{"formula": "Ta2HfN", "sg": "P4/nmm", "xc": "PBEsol", "B0 [GPa]": 228}
{"formula": "AlFe2V", "sg": "P4/mmm", "xc": "HSE06", "theoretical VBM–CBM gap [eV]": 0.0}
{"formula": "C4Br4S3", "sg": "P-1", "case": "at 1 GPa", "xc": "HSE06+D3", "conduction-band effective mass [m_0]": 1.48}
{"formula": "ZnBa2S3", "sg": "Pnma", "case": "+1.6% biaxial strain parallel to (001)", "xc": "optPBE-vdW", "theoretical VBM–CBM gap [eV]": 2.0, "expt.": "unstrained ZnBa2S3 (Pnma): band gap 3.18 eV (powder, optical absorption spectrum)"}
{"formula": "CoNiAl", "sg": "P3m1", "xc": "PBEsol", "electronic DOS in a window of about ±0.2 eV centered on the Fermi energy [states/eV per atom]": 1.014, "spin polarisation of the electronic states near the Fermi level [%]": -48.01, "shear modulus (VRH average) [GPa]": 75.65, "Hill Young's modulus EH [GPa]": 196.4, "single-crystal elastic constant C11 [GPa]": 263.4, "single-crystal elastic constant C12 [GPa]": 119.1}
{"formula": "MnFe2MgN", "sg": "P4/mmm", "case": "-1% biaxial strain in the (001) plane", "xc": "PBEsol", "lattice parameter a [Å]": 3.744, "lattice constant c [Å]": 3.761, "volumetric mass density [g/cm³]": 6.453, "avg. NN distance rNN [Å]": 2.029, "shortest Mg–X distance (X in the first shell) [Å]": 2.648, "largest Mg–ligand distance in the first coordination shell [Å]": 2.654}
{"formula": "Cu2MoSe4", "sg": "C2", "xc": "LDA", "remark": "doubtful: it includes the strain energy of another functional's geometry", "total-energy difference E − E(ordered I-42m) [meV per atom]": 73.70}
{"formula": "vacancy-ordered double perovskite Rb2SeBr6", "case": "uniaxial [111] strain of +2.4%", "xc": "LDA", "remark": "doubtful", "conduction-band effective mass [m_0]": 0.44}
{"formula": "GeSi7C2", "sg": "Imm2", "case": "under 1.5 GPa pressure", "xc": "r2SCAN", "atomic volume [Å^3/atom]": 16}
{"formula": "AlIn2PAs2", "sg": "Pm", "xc": "r2SCAN", "lowest photon energy hν with α ≥ 10 μm⁻¹ [eV]": 2.323, "R(589 nm) [%]": 33.05, "589 nm refractive index": 3.680, "imaginary refractive index (589 nm)": 0.290, "193 nm refractive index": 1.375, "imaginary refractive index (193 nm)": 2.636}
{"formula": "BiHfCa2O6", "sg": "C2/m", "xc": "PBEsol", "electronic DOS in a window of about ±0.2 eV centered on the Fermi energy [states/eV per atom]": 0.293}
{"formula": "V3Ag2", "sg": "I4/mmm", "xc": "PET-OMat-S (machine-learned potential)", "B0 [GPa]": 121}
{"formula": "SnAl2O5", "sg": "Pnnm", "xc": "SCAN", "conduction-band effective mass [m_0]": 0.39}
{"formula": "CdPbS2", "sg": "P3m1", "xc": "LDA", "remark": "doubtful", "directionally averaged hole effective mass (harmonic mean) [m_0]": 0.623}
{"formula": "ScYO4", "sg": "Cm", "case": "under biaxial strain of +1% in the (001) plane, other dimensions fixed", "xc": "PBEsol", "remark": "doubtful", "conduction-band effective mass [m_0]": 4.46}
{"formula": "ZrTaHf", "sg": "Imma", "xc": "r2SCAN", "atomic volume [Å^3/atom]": 21}